Benchmark for C10H6Cl3NO2S (P-1)

Volume: calculated: r2SCAN+rVV10 12.17 Å³/atom | expt.: 13.10 Å³/atom (299 K, diffraction)